Mn₃TlO₄ (No. 225) | PBE+U | largest spin moment on one atom 4.200 μB
BaSrHf₂O₆ (No. 225), biaxially strained by +1.6% in the (110) plane, cell otherwise fixed | PBEsol | mean in-plane stress, positive in tension 6.153 GPa
orthorhombic molybdenum monoboride | r2SCAN | longest distance from B to its first shell of neighbours 1.846 Å
In₄PAs₂Sb (No. 25) | HSE06 | theoretical band gap 0.23 eV
titania (No. 137), under 8 GPa | GFN1-xTB (tight binding) (remark: doubtful: it relaxed to a cell whose proportions differ from the given one's by over 8%) | theoretical band gap 1.97 eV [observed: TiO2 (phase not stated) at ambient pressure: band gap 3.3 eV]
Al₄Ga₃Sb₅As₂ (No. 160) | PET-OMat-S (machine-learned potential) | shear modulus (Hill average) 29.23 GPa | Young's modulus (Hill average) 73.33 GPa | elastic constant C11 92.44 GPa | elastic constant C12 29.97 GPa | elastic constant C13 24.86 GPa | elastic constant C33 103.3 GPa
bismuth scandate (No. 221) | PBEsol | density 7.723 g/cm³ | mean distance to the nearest neighbour 2.176 Å | lattice constant a 4.019 Å | shortest distance from Bi to another atom 2.842 Å
HfTaFe₄ (No. 186), biaxially strained by -0.75% in the (0001) plane | PET-OMat-S (machine-learned potential) | volume 13.3 Å³ per atom
ordered Ga₀.₂₅Al₀.₇₅N (No. 6), biaxially strained by +2% in the (010) plane, cell otherwise fixed | PBEsol | static permittivity 9.6
HfWO₅ (No. 31), -1.5% strain applied along the [100] axis | PBEsol | mean electron mass 0.68 electron masses
AgAu₃O₈ (No. 38) | PBE+D3(BJ) | volume 13.5 Å³ per atom
w-BN (P63mc), +3% uniaxial strain along [0001] | r2SCAN | lowest optical phonon at the zone centre (negative if imaginary) 479.8 cm⁻¹ | mean electronic relative permittivity 4.516 [observed: unstrained BN (phase not stated): electronic permittivity 4.5]
platinum(IV) sulfide (No. 164) | rVV10 | volume 19.1 Å³ per atom [observed: volume 18.26 Å³/atom (diffraction)]
PbSn (No. 22) | LDA | energy of formation 0.05 eV per atom
HgSO4 (F-43m) | PBEsol+U (remark: doubtful: the cell is unstable against strain in DFT) | elastic constant C11 54.84 GPa | elastic constant C12 58.46 GPa | elastic constant C44 -9.88 GPa
In₂Ga₂P₃Sb (No. 38), uniaxial strain ∥ [100]: -2.4%, transverse dimensions constant | PBE | energy relative to the unstrained cell 5.237 meV/atom | uniaxial stress, positive in tension -2.740 GPa